DFT results

Calculations on trigonal Ce2CN2O2 (P-3m1) with DFT-r2SCAN yield a magnetic moment of 0.29 Bohr magnetons per atom.
With DFT-HSE06, we obtain for NiRe2O8 (P-3) (spins parallel) a magnetic moment of 0.18 Bohr magnetons per atom.
With r²SCANh, we obtain for trigonal Zr2TiVS8 (P-3m1) (under 2 GPa) a magnetic moment of 0.08 Bohr magnetons per atom.
With DFT-r2SCAN, we obtain for cubic Fe6Al2O (Fm-3m) a magnetic moment of 1.80 Bohr magnetons per atom.
Calculations on LaNd2SnO (P4/mmm) (+2% biaxial strain in the (001) plane) with DFT-PBEsol (remark: doubtful: the cells may be in different spin or electronic states, so their differences needn't come from the stated change) yield a magnetic moment of 1.61 Bohr magnetons per atom.
Calculations on tetragonal MnNiZn4Cd2 (P4/mmm) with DFT (LDA) yield a magnetic moment of 0.38 Bohr magnetons per atom.
With PBEsol+SOC, we obtain for tetragonal Co3Al4 (I4/mmm) a magnetic moment of 0.33 Bohr magnetons per atom.
With DFT-PBEsol, we obtain for tetragonal V5Te4 (I4/m) ([001], [110] shear strain component = +0.75%) a magnetic moment of 0.05 Bohr magnetons per atom.
Calculations on hexagonal V3Nb3Ge2Si (P-62m) (under 10 GPa) with OFR2 yield a magnetic moment of 0.37 Bohr magnetons per atom.
Calculations on rhombohedral Sc2FeCo3 (R-3m) ((0001) in-plane biaxial strain of -0.8%) with WC yield a magnetic moment of 0.44 Bohr magnetons per atom.
Calculations on tetragonal Cr3Pt12Al (P4/mmm) with WC yield a magnetic moment of 0.48 Bohr magnetons per atom.
In experiments on unstrained MnCo2Ge (Fm-3m), the saturation moment per atom is 1.232 μB. Calculations on MnCo2Ge (Fm-3m) (+1.6% biaxial strain in the (001) plane, other dimensions held) with DFT-r2SCAN yield a magnetic moment of 1.26 Bohr magnetons per atom.
Calculations on orthorhombic MnTe2 (Cmce) ((001) in-plane biaxial strain of -1.6%) with DFT-HSE06 yield a magnetic moment of 1.05 Bohr magnetons per atom.
Calculations on orthorhombic MnCoBi3 (Cmmm) (lattice fixed to that of MnRhBi3) with DFT-r2SCAN yield a magnetic moment of 0.94 Bohr magnetons per atom.
Calculations on TaMnCo2 (P4/mmm) (spins parallel) with BLYP yield a magnetic moment of 0.48 Bohr magnetons per atom.
With r²SCAN+rVV10, we obtain for monoclinic NaNiO2 ((001) in-plane biaxial strain of -0.75%) a magnetic moment of 0.25 Bohr magnetons per atom.
With HSE12, we obtain for monoclinic IrNiFe2Ag3 (Cm) a magnetic moment of 1.21 Bohr magnetons per atom.
Calculations on tetragonal CoPd2Ni2 (I4mm) with MS-PBEl yield a magnetic moment of 0.83 Bohr magnetons per atom.
Experiment gives TlNiF3 (6H, P63/mmc) a saturation moment per atom of 0.084 μB (77 K). With DFT-r2SCAN, we obtain for cubic perovskite TlNiF3 (remark: not the ground state) a magnetic moment of 0.40 Bohr magnetons per atom.
Calculations on trigonal Nb2Ti4Co3 (P-3m1) with DFT-r2SCAN yield a magnetic moment of 0.31 Bohr magnetons per atom.
Calculations on tetragonal NiBi2O6 (P4_2/mnm) (ferromagnetically ordered) with BEEF-vdW yield a magnetic moment of 0.21 Bohr magnetons per atom.
Calculations on IrCo3Ni (Imm2) (+1% biaxial strain in the (010) plane) with SOGGA yield a magnetic moment of 0.00 Bohr magnetons per atom.
With DFT-HSE06, we obtain for rhombohedral Ir3Co4 (R3m) a magnetic moment of 1.23 Bohr magnetons per atom.
With r²SCAN+rVV10, we obtain for orthorhombic Li4NiN2 (Immm) (remark: not the ground state) a magnetic moment of 0.29 Bohr magnetons per atom.
Calculations on tetragonal BaEuCu2Se2F2 (P4mm) ((001) in-plane biaxial strain of +2%) with DFT-PBEsol yield a magnetic moment of 0.87 Bohr magnetons per atom.
Calculations on Mo2VS4Se2 (P3m1) with rev-vdW-DF2 yield a magnetic moment of 0.09 Bohr magnetons per atom.
With DFT-HSE06, we obtain for orthorhombic ZnNi5 (Cmmm) a magnetic moment of 0.58 Bohr magnetons per atom.
With DFT-r2SCAN, we obtain for BaCaMn4Sb4 (Pm) (remark: doubtful: it relaxed to a cell whose proportions differ from the given one's by over 8%) a magnetic moment of 1.69 Bohr magnetons per atom.
Calculations on UPt2In (I4/mmm) (+3% biaxial strain in the (001) plane, other dimensions held) with HISS yield a magnetic moment of 0.00 Bohr magnetons per atom.
In experiments on LaFeO3 (orthorhombic perovskite, Pnma), the saturation moment per atom is 0.0088 μB (single crystal, in a saturating field, weak ferromagnetic moment of canted antiferromagnet). Calculations on rhombohedral LaFeO3 with MS-B86bl yield a magnetic moment of 0.90 Bohr magnetons per atom.
With DFT-PBEsol, we obtain for tetragonal NaLi2MoO4 (I-42m) (lattice fixed to that of NaLi2CrO4) a magnetic moment of 0.12 Bohr magnetons per atom.
With r²SCAN-L, we obtain for cubic MnPtCoGe (F-43m) a magnetic moment of 1.50 Bohr magnetons per atom.